Simulation summary

| crystal | symmetry | functional | remark | heat of formation [eV/atom] | experiment |
|---|---|---|---|---|---|
| AgCu6 | R-3 | r²SCAN+SOC | doubtful: it includes the strain energy of another functional's geometry | 0.07 | - |
| MgGaAlSeS2Te | P1 | PBEsol+D3(BJ) | - | -0.89 | - |
| rutile-type PdF2 | P42/mnm | r2SCAN meta-GGA | - | -1.26 | formation enthalpy -495 kJ/mol (at 298 K, by solution calorimetry) |
| Ni5Ge | Cmme | DFT (PBEsol) | - | -0.19 | - |
| BaIr | P63/mmc | PET-OMat-S (machine-learned potential) | - | -0.22 | - |
| CaYTeSe | R3m | WC | doubtful: it includes the strain energy of another functional's geometry | -1.72 | - |
| Ag4Cu3Ni2 | C2/m | PET-OMat-S (machine-learned potential) | - | 0.10 | - |
| BaYAuTe3 | Cmcm | PET-OMat-S (machine-learned potential) | - | -1.25 | - |
| MgAl2Se2S2 | C2 | DFT-LDA | - | -1.11 | - |
| HfGeS | P4/nmm | PET-OMAD-S (machine-learned potential) | - | -1.18 | - |
| Ca2MgAsBi | Cmc21 | r2SCAN meta-GGA | - | -1.08 | - |
| barium gallate (BaGa2O4) | P6322 | LAK | doubtful: it includes the strain energy of another functional's geometry | -2.53 | - |